Calculated properties

| Formula | Symmetry | Theory | Volume [Å³ per atom] | expt. |
|---|---|---|---|---|
| (SF<sub>3</sub>)(BF<sub>4</sub>) | F23, #196 | optB86b-vdW | 19.8 | (SF3)(BF4) (Pnma): volume 13.77 Å³/atom (diffraction) |
| KGaTe2 | Cc | r2SCAN+rVV10 | 34.9 | - |
| Cu3ZnRe6AsTe3S7 | R3c | r²SCAN | 22.6 | - |
| BaSnGeSbAs | Pmm2 | HSE06 | 31.6 | - |
| NdCrS<sub>3</sub> | P2<sub>1</sub>/c, #14 | r²SCAN | 20.7 | - |
| SrAl2O(BO3)2 | P-6 | r²SCAN | 13.9 | SrAl2O(BO3)2 (R32): volume 13.84 Å³/atom (diffraction) |
| Ta<sub>5</sub>N<sub>6</sub> | P6<sub>3</sub>/mcm, #193 | r²SCAN | 11.0 | volume 10.92 Å³/atom (diffraction) |
| LiBe<sub>2</sub>GaSe<sub>4</sub> | Pmn2<sub>1</sub>, #31 | r2SCAN+rVV10 | 19.7 | - |
| HgI2 | P63/mmc | optB86b-vdW | 35.8 | HgI2 (P42/nmc): volume 39.67 Å³/atom (200 K, diffraction) |
| Ga<sub>4</sub>GeAs<sub>3</sub> | I-42m, #121 | r²SCAN | 22.9 | - |
| Cu<sub>6</sub>Pd<sub>4</sub>Po<sub>4</sub>Te<sub>7</sub> | P-3m1, #164 | r²SCAN | 22.6 | - |
| Mg3Pt4In8 | Pm-3m | r2SCAN+rVV10 | 19.2 | - |
| Li<sub>2</sub>Mn(CO<sub>3</sub>)F<sub>2</sub> | Pbam, #55 | r²SCAN | 9.8 | - |
| CrTc4Si3 | I4/mcm | r²SCAN | 13.1 | - |
| Sn<sub>4</sub>Sb<sub>2</sub>Te | R-3m, #166 | optB86b-vdW | 30.3 | - |
| BiAlTeO<sub>6</sub> | P-31c, #163 | r²SCAN | 12.4 | - |